Crystal; Space group; Case; Method; Remark; Result; experiment
calcium indium gallium fluoride CaInGaF6; No. 149; magnesium substitutional on indium, 25% Mg; PBEsol; doubtful: the result may have an error that comes from the set-up or the analysis; maximum local spin moment 0.111 μB; -
CdMn2Br6; P-31m; -; BEEF-vdW; -; maximum local spin moment 4.454 μB; -
strontium hafnate; No. 63; iridium substitutional on strontium (4-fold site), 1 in 8; HSE06; doubtful: two programs disagree under PBEsol; maximum local spin moment 2.110 μB; -
CaV4O10; Pm; Zr substituting for V (site 1 of 4), 1 in 8; HSE12s; -; maximum local spin moment 0.792 μB; -
intermetallic TiVCoAl; No. 216; -; HSE06; doubtful; maximum local spin moment 2.690 μB; -
strontium silver chromium telluride SrAgCrTe3; No. 11; (010)-oriented surface, 8.4 Å film; optB88-vdW; -; maximum local spin moment 3.451 μB; -
scandium chromite; No. 62; -; r2SCAN; not the ground state; maximum local spin moment 2.521 μB; ordered moment 2.7 μB (for Cr, 1.5 K, neutron powder diffraction)
Mg4Zn11FeSe8Te8; No. 156; -; r2SCAN+rVV10; -; maximum local spin moment 3.384 μB; -
MoTlOI4; No. 5; -; optB86b-vdW+U; not the ground state; maximum local spin moment 1.006 μB; -
AgMnBr3; C2/m; (110) surface, 11.5 Å film; r2SCAN; doubtful: the result may have an error that comes from the set-up or the analysis; maximum local spin moment 4.609 μB; -
uranium oxytelluride; No. 129; -; PBEsol; -; maximum local spin moment 1.659 μB; ordered moment 2.7 μB (for U, 78 K)
strontium plutonium oxide SrPuO4; No. 166; (11-20)-oriented surface, 7.8 Å film; HSE06; -; maximum local spin moment 2.715 μB; -
magnesium manganese iodide Mg2MnI6; No. 162; two-dimensional structure, 2 layers; PBEsol+SOC; -; "maximum local spin moment 4.345 μB; maximum on-site orbital magnetic moment (absolute value) 0.026 μB"; -
BaLaNiRuO6; No. 82; -; r2SCAN; -; maximum local spin moment 1.780 μB; -
(001)-oriented intermetallic MnGaSn surface; No. 139; 6.1 Å film; PBEsol; -; maximum local spin moment 2.946 μB; -
strontium lead copper oxide Sr3PbCu2O6; No. 5; -; vdW-DF-cx; -; maximum local spin moment 0.000 μB; -
RhPO5; No. 15; -; HISS; -; maximum local spin moment 0.837 μB; -
scandium manganese fluoride ScMnF5; No. 15; -; TASK; -; maximum local spin moment 4.704 μB; -
beta-NaFeO2-type magnesium silicon nitride; -; niobium substitutional on silicon, 1 in 8; r2SCAN; doubtful: differences from other cells or methods may come from unequal k-meshes, smearings or other settings; maximum local spin moment 0.481 μB; -
silver cobalt chloride AgCoCl3; No. 36; two-dimensional structure, 2 layers; rVV10; not the ground state; maximum local spin moment 2.425 μB; -
K3MoO3F3; R3; Cl substituting for O, 1 in 12; r2SCAN; doubtful: two programs disagree under PBEsol; maximum local spin moment 0.503 μB; -
nickel phosphorus triselenide; No. 12; two-dimensional structure, 1 layer; r2SCAN+rVV10; not the ground state; maximum local spin moment 1.367 μB; -
UO2Br; No. 63; two-dimensional structure, 1 layer; TASK; -; maximum local spin moment 1.175 μB; -
Sr2AlBiO6; P21/c; neutral Bi vacancy, 40-atom cell; r2SCAN; -; maximum local spin moment 0.663 μB; -
copper molybdenum bromide Cu2MoBr6; -; two-dimensional structure; PBEsol; -; maximum local spin moment 1.648 μB; -
Ti3VO8; P2/m; -; r2SCAN+D3(BJ); -; maximum local spin moment 0.868 μB; -
LiSrCrF6; P312; neutral F vacancy, 27-atom cell; r2SCAN; doubtful: two programs disagree under PBEsol; maximum local spin moment 3.581 μB; -
cesium ytterbium cobalt sulfide CsYbCoS3; No. 63; -; PBEsol; 4f moments left out; maximum local spin moment 0.700 μB; -
BaV2CoO8; P-3; (10-10) surface, 13.4 Å film; HSE06; -; maximum local spin moment 1.023 μB; -
HfZr3S4Se4; No. 1; neutral selenium vacancy (site 4 of 4), 24-atom cell; TASK; -; maximum local spin moment 0.356 μB; -
barium zirconium manganese oxide Ba2ZrMnO6; No. 225; -; TASK; not the ground state; maximum local spin moment 3.058 μB; -
potassium lithium nickel fluoride K2LiNiF6; No. 225; -; HISS; -; maximum local spin moment 0.862 μB; -